DFT results

At the MACE-MPA-0 (machine-learned potential) level, the Ti-Fe compound Ti4Fe [I4/m, No. 87] ((001) biaxial strain, ε = +0.8%) shows a volume per atom of 15.4 Å3/atom.
According to r2SCAN-L, ordered Ir3Si0.5Ge0.5 [I-42m, No. 121] (uniaxial strain ε = +0.75% along [001]) has a volume per atom of 14.4 Å3/atom.
According to PBEsol, Ba2LaTaO6 (barium lanthanum tantalum oxide) [Fm-3m, No. 225] has a volume per atom of 16.2 Å3/atom.
In the lab, SrAg5 (P6/mmm) shows a volume of 21.29 Å³/atom (diffraction). At the HSE06 level, the Sr-Ag compound SrAg5 [P6/mmm, No. 191] shows a volume per atom of 22.3 Å3/atom.
At the HSE06+D3(BJ) level, As2Se2IBr [Pm, No. 6] shows a volume per atom of 26.7 Å3/atom.
According to HSEsol, HgInAsSe [Cm, No. 8] has a volume per atom of 27.9 Å3/atom.
According to MACE-MPA-0 (machine-learned potential), the Ba-Cu-In compound BaCuIn3 [I-4m2, No. 119] has a volume per atom of 27.7 Å3/atom.
Measurements on CuAlSe2 (I-42d) find a volume of 21.54 Å³/atom (diffraction). According to SevenNet-0 (machine-learned potential), chalcopyrite CuAlSe2 has a volume per atom of 22.2 Å3/atom.